Calculated properties

We ran r2SCAN+U on CsMn₂O₃ in C222₁ and found that its D_calc is 4.02 g cm⁻³.
When Fe2MnSn in Cmcm is calculated with r2SCAN, the net magnetic moment μ is 2.15 Bohr magnetons per atom. Measurements on Fe2MnSn (P63/mmc) find a saturation moment per atom of 1.468 μB (polycrystal, 10 K).
When orthorhombic BaBr2 in Pnma is calculated with r2SCAN, the incompressibility is 27 GPa. Measurements on it find a bulk modulus of 38.6 GPa.
When Lu₂OsIr₃B₄ in C2 is calculated with r2SCAN, the heat of formation is -0.72 eV atom⁻¹.
We ran PBE on Li₂USe₂ in I4/mmm and found that its site magnetic moment (max.) is 2.89 μ_B, its saturation magnetization is 0.46 T, its Fermi-level spin polarization magnitude is 75 % and its energy of the lowest non-ferromagnetic order relative to the ferromagnetic state is 3 meV per magnetic atom.
When inverse perovskite Er₃InN is calculated with PBE (remark: 4f levels left out), the calculated band gap E_g is 0.00 eV.
We ran r2SCAN on LaPt₃S₄ in Pm-3n and found that its shear elastic modulus is 40 GPa and its Young's modulus (Y) is 108 GPa.
We ran r2SCAN on MgPd₂Ga in Fm-3m and found that its cell volume per atom is 14.9 Å^3/atom.
When Mn2BeB2 in Immm is calculated with r2SCAN, the D_calc is 5.82 g cm⁻³, the energy relative to the most stable decomposition products is 8 meV per atom, the cohesive energy E_c is 4.92 eV atom⁻¹ and the DOS(E_F) is 0.24 per eV per atom.
When CoV₂O₆ in P4₂/mnm is calculated with r2SCAN, the heat of formation is -2.18 eV atom⁻¹.
When BaSrSnO₄ in I4mm is calculated with r2SCAN, the net magnetic moment μ is 0.00 Bohr magnetons per atom.
When TiNbS₂ in P-3m1 is calculated with PBE, the incompressibility is 160 GPa.
We ran r2SCAN on RbLi2YF6 in P21/m and found that its heat of formation is -3.61 eV atom⁻¹.
We ran HSE06 on cristobalite-type BAsO₄ in I-4 and found that its calculated direct band gap is 7.26 eV.
We ran r2SCAN+rVV10 on Li(NH₃)Cl in Pmn2₁ and found that its net magnetic moment μ is 0.00 Bohr magnetons per atom.
When Ga₅O₆ in C2/m is calculated with r2SCAN, the heat of formation is -1.80 eV atom⁻¹.
When MnPd₂Zn in I4/mmm is calculated with r2SCAN, the D_calc is 9.61 g cm⁻³, the energy relative to the most stable decomposition products is 3 meV per atom, the cohesive energy E_c is 3.78 eV atom⁻¹ and the DOS(E_F) is 0.15 per eV per atom.
We ran r2SCAN+U on LiBaMnO₃ in C2/m and found that its net magnetic moment μ is 0.00 Bohr magnetons per atom.
When CoPt₄SnSe₁₂ in C2/m (no spin) is calculated with r2SCAN+rVV10, the cell volume per atom is 21.4 Å^3/atom.
We ran rev-vdW-DF2 on LiBC in P6₃/mmc and found that its cell volume per atom is 7.6 Å^3/atom.
When Sr₂TiVO₆ in Fm-3m (double counting: following, kelvin: 600) is calculated with PBEsol+DMFT at 600 K, the magnetic-ion contribution to the states at the poorer edge of the DMFT gap (0 if there is no gap or a wide band sets it) is 0.0 %.
We ran r2SCAN+rVV10 on CsAlSiS₄ in I-4 and found that its net magnetic moment μ is 0.00 Bohr magnetons per atom.
When Zn₂Ge₃O₈ in P4₃32 is calculated with r2SCAN, the cell volume per atom is 10.7 Å^3/atom. Experimentally, Zn2Ge3O8 (P4332) has a volume of 10.65 Å³/atom (diffraction).
When K₃(CO₃)F in R-3c is calculated with PBE, the net magnetic moment μ is 0.00 Bohr magnetons per atom.